| compound | space group | case | functional | remark | result | measured |
|---|---|---|---|---|---|---|
| trigonal barium strontium silicide (BaSrSi₄) | P3̄m1 | - | DFT-PBE | without LO-TO splitting | highest zone-center phonon 399 cm⁻¹ | - |
| cubic scandium aluminum nitride (ScAl₃N₄) | P4̄3m | - | GW (G0W0 from PBE) | - | computed band gap 4.4 eV | - |
| monoclinic titanium palladium sulfide (TiPdS₄) | P2/m | using the HfPdS₄ cell parameters | WC | doubtful | density of states within about 0.2 eV of the Fermi level 0.227 states/eV per atom | - |
| tetragonal hafnium titanium oxide (Hf₃TiO₈) | I4̄2m | - | GLLB-SC | doubtful | hole mass (harmonic mean over directions) 1.827 m_e | - |
| t-ZrO₂ | - | - | DFT (LDA) | - | formation energy -3.9 eV per atom | ZrO2 (baddeleyite, P21/c): formation enthalpy = -258.2 kcal/mol |
| monoclinic PtSbS₃ | C2/m | - | rev-vdW-DF2 | - | computed band gap 0.0 eV | - |
| RbCs4F3Br2 | P4/mmm | - | HSE06@PBE | - | computed smallest direct gap 5.281 eV | - |
| GeSnO2 | P4mm | - | DFT (LDA) | - | computed band gap 0.4 eV | - |
| NbZr2O6 | Immm | -2.4% biaxial strain in the (001) plane | LAK | - | density of states within about 0.2 eV of the Fermi level 0.633 states/eV per atom; energy relative to the unstrained cell 17.47 meV/atom; mean in-plane stress, positive in tension -10.52 GPa | - |
| Rb4Au7Sn2 | R-3m | - | DFT-r2SCAN | - | volume 30 Å³ per atom | volume = 29.88 Å³/atom (diffraction) |
| CdH2O2 | P-3m1 | +3% uniaxial strain along [11-20] | DFT (LDA) | - | electron effective mass 0.30 electron masses | - |
| Ga4TeSe2S | P3m1 | -4.5% biaxial strain in the (0001) plane, other dimensions held | PET-MAD-S 1.6+D3(BJ) (machine-learned potential) | - | energy relative to the unstrained cell 42.89 meV/atom; mean in-plane stress, positive in tension -6.735 GPa | - |